Computed values

Formula; Symmetry; Method; Remark; Result; expt.
trigonal AsCoNiSb; P3m1, no. 156; SevenNet-l3i5 (machine-learned potential); -; "elastic constant C44 35.21 GPa; Poisson's ratio (Hill average) 0.382; longitudinal speed of sound in a polycrystal 4.561 km/s; transverse speed of sound in a polycrystal 1.992 km/s; elastic Debye temperature 266.4 K"; -
trigonal CoNiPt; P3m1, no. 156; PET-OMat-S (machine-learned potential); -; elastic constant C44 78.39 GPa; -
tetragonal O5PTa; P4/nmm, no. 129; DFT (PBE); -; "elastic constant C44 47.30 GPa; Poisson's ratio (Hill average) 0.266; longitudinal speed of sound in a polycrystal 6.071 km/s; transverse speed of sound in a polycrystal 3.426 km/s; elastic Debye temperature 491.6 K"; -
In4GaSb5; R3m; PET-OMAD-S (machine-learned potential); -; "elastic constant C44 18.69 GPa; Poisson's ratio (Hill average) 0.284; Vickers hardness (empirical estimate) 3.196 GPa"; -
hexagonal AlRuW; P-62m, no. 189; PET-OMat-S (machine-learned potential); -; "elastic constant C44 76.18 GPa; highest zone-centre vibration of the computed cell 446.2 cm⁻¹"; -
tetragonal NbTe4; P4/mcc, no. 124; PET-OMat-S (machine-learned potential); -; "elastic constant C44 10.30 GPa; Poisson's ratio (Hill average) 0.298; longitudinal speed of sound in a polycrystal 2.552 km/s; transverse speed of sound in a polycrystal 1.368 km/s; elastic Debye temperature 146.4 K"; -
chalcopyrite CuInSe2; I-42d, no. 122; r2SCAN meta-GGA; -; "elastic constant C44 33.15 GPa; Poisson's ratio (Hill average) 0.331; longitudinal speed of sound in a polycrystal 4.027 km/s; transverse speed of sound in a polycrystal 2.023 km/s; elastic Debye temperature 232.4 K"; Poisson's ratio 0.35 (polycrystal, 295 K, from pulse-echo speeds of sound), longitudinal speed of sound 3.77 km/s (diamond-like, literature experiment), transverse speed of sound 2.1 km/s (diamond-like, literature experiment), Debye temperature 222 K (chalcopyrite, calorimetric, 0 K value, low-temperature specific heat)
rhombohedral GeTe; -; DFT (PBEsol); -; "elastic constant C44 42.55 GPa; Poisson's ratio (Hill average) 0.185; longitudinal speed of sound in a polycrystal 3.713 km/s; transverse speed of sound in a polycrystal 2.308 km/s; elastic Debye temperature 255.0 K"; Poisson's ratio 0.27 (resonant ultrasound spectroscopy at room temperature), longitudinal speed of sound 3.384 km/s (rhombohedral, ceramic, 300 K, ultrasonic flaw detector), transverse speed of sound 1.959 km/s (rhombohedral, ceramic, 300 K, ultrasonic flaw detector), Debye temperature 215.3 K (rhombohedral, ceramic, 300 K, from elastic constants, derived from ultrasonic sound velocities)
rhombohedral HgMg3S8Zn4; R3m, no. 160; PET-OMAD-S (machine-learned potential); -; "elastic constant C44 18.90 GPa; highest zone-centre vibration of the computed cell 365.7 cm⁻¹; energy of mixing from HgZnS2 and MgZnS2 in the R3m structure -0.607 meV/atom; Poisson's ratio (Hill average) 0.341; longitudinal speed of sound in a polycrystal 4.957 km/s; transverse speed of sound in a polycrystal 2.436 km/s"; -
bcc Fe; Im-3m, no. 229; DFT (PBEsol); -; "elastic constant C44 127.1 GPa; largest spin moment on one atom 2.090 μB; Poisson's ratio (Hill average) 0.299; longitudinal speed of sound in a polycrystal 6.516 km/s; transverse speed of sound in a polycrystal 3.489 km/s; elastic Debye temperature 524.5 K"; C44 116 GPa (α (ferrite), single crystal), ordered moment 2.2 μB (bcc, for Fe, 0 K, neutron diffraction), Poisson's ratio 0.28 (welded), longitudinal speed of sound 5960 m/s, transverse speed of sound 3.325 km/s (298 K), Debye temperature 464 K (α, calorimetric, low-temperature limit)
CaZn2Ge2; P4/nmm; PET-OMAD-S (machine-learned potential); -; elastic constant C44 9.00 GPa; -
trigonal CdMgO4Zn2; P3m1, no. 156; SevenNet-l3i5 (machine-learned potential); -; "elastic constant C44 27.87 GPa; Poisson's ratio (Hill average) 0.370; longitudinal speed of sound in a polycrystal 5.562 km/s; transverse speed of sound in a polycrystal 2.530 km/s; elastic Debye temperature 357.0 K"; -
rhombohedral N2SiZn; R3m, no. 160; PET-OMAD-S (machine-learned potential); -; elastic constant C44 76.44 GPa; -
hexagonal MoPb2; P6422, no. 181; MACE-MPA-0 (machine-learned potential); -; "elastic constant C44 36.14 GPa; Poisson's ratio (Hill average) 0.310; longitudinal speed of sound in a polycrystal 2.998 km/s; transverse speed of sound in a polycrystal 1.572 km/s; elastic Debye temperature 185.3 K"; -
trigonal ordered InAs0.5P0.5; P3m1, no. 156; r²SCAN+rVV10; -; "elastic constant C44 25.07 GPa; Poisson's ratio (Hill average) 0.297; longitudinal speed of sound in a polycrystal 4.508 km/s; transverse speed of sound in a polycrystal 2.424 km/s; elastic Debye temperature 269.3 K"; -
Cd4SSeTe2; R3m; Stillinger-Weber (force field); -; "elastic constant C44 23.65 GPa; Poisson's ratio (Hill average) 0.278; longitudinal speed of sound in a polycrystal 3.798 km/s; transverse speed of sound in a polycrystal 2.106 km/s; elastic Debye temperature 225.0 K"; -
rhombohedral CdCuSe2; R3m, no. 160; MACE-MPA-0 (machine-learned potential); -; "elastic constant C44 8.70 GPa; Poisson's ratio (Hill average) 0.388; longitudinal speed of sound in a polycrystal 3.236 km/s; transverse speed of sound in a polycrystal 1.385 km/s; elastic Debye temperature 159.1 K"; -
Hf2SSe2Te; P3m1; rev-vdW-DF2; -; "elastic constant C44 11.07 GPa; Poisson's ratio (Hill average) 0.223"; -
rhombohedral Ga3O6Sc; R3, no. 146; SevenNet-0 (machine-learned potential); -; "elastic constant C44 64.02 GPa; highest zone-centre vibration of the computed cell 639.8 cm⁻¹; Poisson's ratio (Hill average) 0.331; longitudinal speed of sound in a polycrystal 7.211 km/s; transverse speed of sound in a polycrystal 3.625 km/s; elastic Debye temperature 552.2 K"; -
Na2TaNbO6; R3; SevenNet-0 (machine-learned potential); -; "elastic constant C44 40.45 GPa; highest zone-centre vibration of the computed cell 899.3 cm⁻¹; Poisson's ratio (Hill average) 0.299; longitudinal speed of sound in a polycrystal 5.677 km/s; transverse speed of sound in a polycrystal 3.037 km/s; elastic Debye temperature 436.5 K"; -
trigonal ordered Sn0.25Ge0.375Si0.375; P3m1, no. 156; GFN1-xTB (tight binding); -; "elastic constant C44 19.97 GPa; Poisson's ratio (Hill average) 0.344; Vickers hardness (empirical estimate) 3.556 GPa"; -
trigonal In3NiPd; P3m1, no. 156; PET-OMat-S (machine-learned potential); -; elastic constant C44 41.98 GPa; -
Li7Ag2N3; R-3m; PET-MAD-S 1.6 (machine-learned potential); -; elastic constant C44 23.42 GPa; -
trigonal CdS2Se2Zn3; P3m1, no. 156; Stillinger-Weber (force field); -; elastic constant C44 28.75 GPa; -
hexagonal MoN2Ti; P-6m2, no. 187; PET-OMAD-S (machine-learned potential); -; elastic constant C44 158.2 GPa; -
hexagonal AuCuSn2; P-6m2, no. 187; PET-OMat-S (machine-learned potential); -; "elastic constant C44 28.36 GPa; Poisson's ratio (Hill average) 0.346; longitudinal speed of sound in a polycrystal 3.295 km/s; transverse speed of sound in a polycrystal 1.599 km/s; elastic Debye temperature 192.1 K"; -
Ga2Al2SbP3; P3m1; PET-OMAD-S (machine-learned potential); -; "elastic constant C44 28.97 GPa; highest zone-centre vibration of the computed cell 427.9 cm⁻¹"; -
trigonal BrPZn2; P3m1, no. 156; PBE+D3(BJ); doubtful; "elastic constant C44 6.05 GPa; Poisson's ratio (Hill average) 0.409; longitudinal speed of sound in a polycrystal 3.276 km/s; transverse speed of sound in a polycrystal 1.284 km/s; elastic Debye temperature 151.4 K"; -
ZnSiAsBi; R3m; PET-OMAD-S (machine-learned potential); -; "elastic constant C44 15.47 GPa; Poisson's ratio (Hill average) 0.299; longitudinal speed of sound in a polycrystal 3.612 km/s; transverse speed of sound in a polycrystal 1.934 km/s; elastic Debye temperature 218.2 K"; -
ilmenite-type LiNbO3; R-3, no. 148; PET-OMAD-S (machine-learned potential); -; "elastic constant C44 20.87 GPa; Poisson's ratio (Hill average) 0.310; longitudinal speed of sound in a polycrystal 5.468 km/s; transverse speed of sound in a polycrystal 2.870 km/s; elastic Debye temperature 429.3 K"; LiNbO3 (R3c): Poisson's ratio 0.25, longitudinal speed of sound 6.6 km/s (single crystal), transverse speed of sound 3.57 km/s, Debye temperature 583 K (4 to 10 K, calorimetric, niobium-rich crystal, heat capacity)
rhombohedral GeMgO6SnZn; R3, no. 146; SevenNet-l3i5 (machine-learned potential); -; "elastic constant C44 37.21 GPa; highest zone-centre vibration of the computed cell 627.1 cm⁻¹; energy of mixing from MgZnGe2O6 and MgZnSn2O6 in the R3 structure 4.051 meV/atom; Poisson's ratio (Hill average) 0.312; longitudinal speed of sound in a polycrystal 6.109 km/s; transverse speed of sound in a polycrystal 3.191 km/s"; -
tetragonal Co3Ni3Pt2; P4mm, no. 99; MACE-MPA-0 (machine-learned potential); -; "elastic constant C44 134.3 GPa; Poisson's ratio (Hill average) 0.285"; -